DFT results

HfSiN₂O [Cc, #9]; PBEsol (remark: doubtful: it includes the strain energy of another functional's geometry); E_form -1.84 eV per atom
Na6ZnSn2 [C2/m], +3.6% biaxial strain in the (010) plane; PBEsol; longest Zn bond length in the first coordination shell 2.595 Å; strain along the (010) plane normal -1.243 %
W₂SSe₃ [P3m1, #156], [1-100] axis strained uniaxially by +1.5%; rVV10; calculated bandgap 0.80 eV
infinite-layer CaFeO₂ [P4/mmm, #123]; WC; magnetic moment 0.78 μ_B/atom
MnCoTe2 [P-3m1]; r²SCAN (remark: doubtful: it includes the strain energy of another functional's geometry); E_form -0.27 eV per atom
ZrNb₅CN₅ [P4mm, #99], [001] axis strained uniaxially by +0.8%; PBEsol; calculated bandgap 0.00 eV
Hf2TaC3 [I4/mmm]; PBE; E_form -0.91 eV per atom
FePS₃ [C2/m, #12], (001) plane strained biaxially by +1.2%; rev-vdW-DF2 (remark: not the ground state); volume per atom 19.1 Å3/atom; vs experimental value: unstrained FePS3 (C2/m): volume 19.73 Å³/atom (diffraction)
HfPtS₂Se₂ [P2/m, #10]; MACE-MPA-0+D3(BJ) (machine-learned potential); volume per atom 21.5 Å3/atom
Ga₃AlAs₄ [Pm, #6]; PBEsol; calculated bandgap 0.67 eV; vs experimental value: Ga0.75Al0.25As (alloy, F-43m): band gap 1.81 eV (film, 300 K, direct, reflectivity)
half-Heusler TiCoSb [F-43m]; r²SCAN; calculated minimum direct band gap 1.934 eV
Co3Ni2Si10 [C2/m], +0.75% shear strain between [010] and [001]; LDA; average nearest-neighbour interatomic distance 2.277 Å; minimum first-shell distance around Co 2.262 Å; longest Co bond length in the first coordination shell 2.310 Å
WSTe [P-6m2, #187]; r²SCAN (remark: doubtful: the gap is so narrow that the bands may be crossed or inverted); calculated minimum direct band gap 0.171 eV
Cu3Au-type Pt₃Mn; LDA; density of electronic states g(E) within roughly 0.2 eV on either side of the Fermi level 0.891 states/eV per atom; electron spin polarization in an energy window around E_F 37.77 %; highest spin moment of any atom 3.423 μ_B; vs experimental value: ordered moment 3.64 μB (Cu3Au type, for Mn)
VCo₃N [Pm-3m, #221]; PBE; magnetic moment 0.96 μ_B/atom
SnWO₅ [Pc, #7]; PET-MAD-S 1.6 (machine-learned potential); lowest q = 0 optical phonon frequency ν_opt (minus sign if imaginary) 26.41 cm⁻¹
ilmenite-type MgGeO₃, under an applied pressure of 2.5 GPa; PBE+D3; calculated bandgap 3.60 eV; vs experimental value: MgGeO3 (Pbca) at ambient pressure: optical gap 5.68 eV (polycrystal, 295 K, diffuse reflectance)
Co₃Pt₂Ni₃ [P4mm, #99]; PBE; E_form -0.08 eV per atom
KAgI2 [P-3m1]; PBE+D4; calculated minimum direct band gap 2.394 eV
Cr₄Co₄Ga₇ [I4/mmm, #139]; PBE; volume per atom 14.0 Å3/atom
Sr2TiRuO6 [I4/m], +0.5% biaxial strain in the (001) plane; PBE; lattice parameter a 5.601 Å; c 7.891 Å; mass density 5.637 g cm⁻³; average nearest-neighbour interatomic distance 2.115 Å; minimum first-shell distance around O 1.960 Å; longest O bond length in the first coordination shell 1.996 Å
YScInN₃ [I4mm, #107]; GW (G0W0@PBEsol); calculated minimum direct band gap 1.495 eV
In₅Sn [R32, #155]; PET-MAD-S 1.6 (machine-learned potential); E_form 0.05 eV per atom
TaVO₅ [P2₁/m, #11]; HSE06; calculated minimum direct band gap 3.222 eV